rhombohedral Mg3Se2SnTe2 (R3m), (11-20)-plane biaxial strain: -2.4% by HSE => computed E_g 0.50 eV
orthorhombic barium copper silicide BaCu2Si (Pmmn), same cell size and shape as BaNi2Si by GGA-PBEsol => computed E_g 0.00 eV
trigonal IrCoCu2Al6 intermetallic (P3m1), sheared by +6.75% between the [0001] and [1-100] axes by HSE => computed E_g 0.00 eV
orthorhombic Pb2STe (Fddd), I41/amd site ordering by WC => computed E_g 0.25 eV
monoclinic Pb4Se3Te (P2/c) by HSE => computed E_g 0.73 eV
rhombohedral GeMgN2 (R-3m), +1% uniaxial strain parallel to [1-100] by HSE => computed E_g 3.78 eV [observed: GeMgN2 (Pna21): band gap 4.28 eV (film, optical transmittance)]
NbOBrI2 (C2/m) by HSE06+D3(BJ) => computed E_g 1.42 eV
orthorhombic B4CoO7 (Cmcm), spin-unpolarized by GGA-PBEsol => computed E_g 0.00 eV
wurtzite-stannite Cu2GeSe4Zn, same cell size and shape as Cu2ZnSiSe4 by SOGGA11-X => computed E_g 2.92 eV [observed: unstrained Cu2GeSe4Zn (phase not stated): band gap 1.63 eV (direct)]
PtMn (P4/mmm), +2% biaxial strain in the (100) plane by GGA-PBEsol => computed E_g 0.00 eV [observed: unstrained PtMn (P4/mmm): band gap 0 eV (metallic, no gap)]
orthorhombic Ag4BrCl2I (Ama2) by HSE => computed E_g 2.29 eV
triclinic Ni2O10P2U (P-1) by HSE => computed E_g 3.73 eV
cubic perovskite BaO3Zr, (110)-plane biaxial strain: -2% by HSE => computed E_g 4.63 eV [observed: unstrained BaO3Zr (Pm-3m): band gap 5.1 eV (powder, UV-vis diffuse reflectance)]
monoclinic lanthanum tin lead oxide La4SnPbO10 (P2/m) by HSE => computed E_g 2.80 eV
SrZrO3 (Pnma), +1% biaxial strain in the (100) plane by HSE => computed E_g 5.24 eV
orthorhombic F (Fmmm), 6 GPa by HSE06+D3 => computed E_g 5.27 eV